Calculated properties

* orthorhombic Mn3Co2PtNi2 [Fmm2, #42], (001) biaxial strain, ε = +1.2%: DFT-PBEsol (remark: doubtful) net magnetization 0.0 μB per atom
* CoNiIn6 [P4/mmm]: DFT-HSE06 net magnetization 0.2 μB per atom
* Pt3Co4Ni [Pm]: SOGGA net magnetization 1.1 μB per atom
* SrVF6 [R-3m], spins ferromagnetic: DFT-r2SCAN net magnetization 0.1 μB per atom
* Mn2CoPt2Ni [P4mm]: DFT-r2SCAN (remark: not the ground state) net magnetization 1.9 μB per atom
* cubic CrCu3 [Pm-3m, #221], keeping the CrIr3 lattice: BEEF-vdW net magnetization 1.1 μB per atom
* L10 CoPt [P4/mmm, #123]: PBEsol+SOC net magnetization 1.1 μB per atom [experimental value: net moment 1.2 μB/atom]
* double perovskite La2FeCoO6 [R-3, #148], -1.5% strain applied along the [0001] axis: DFT-HSE06 net magnetization 0.5 μB per atom
* orthorhombic Cr3Au5 [Cmmm, #65], (001) biaxial strain, ε = +3%: DFT-PBEsol (remark: not the ground state) net magnetization 1.5 μB per atom
* monoclinic C4H12Br4CuN2 [C2/c, #15]: rVV10 net magnetization 0.0 μB per atom
* orthorhombic IrIn2BiO8 [Cmmm, #65], (001) biaxial strain, ε = +1.6%: BEEF-vdW net magnetization 0.2 μB per atom
* monoclinic CoMnS3 [P21/m, #11]: DFT-PBEsol net magnetization 0.5 μB per atom
* monoclinic MnRuSi [Cm, #8]: DFT-PBEsol net magnetization 0.0 μB per atom
* Pr2Zr2O5S2 [I4/mmm], +3% biaxial strain in the (001) plane, other dimensions held: DFT-HSE06 net magnetization 0.4 μB per atom
* orthorhombic Mo3Pt3Co2 [Pmm2, #25]: BLYP net magnetization 0.4 μB per atom
* cubic LuMn6Se8 [Fm-3m, #225], -1% strain applied along the [111] axis: DFT-PBEsol (remark: not the ground state) net magnetization 1.7 μB per atom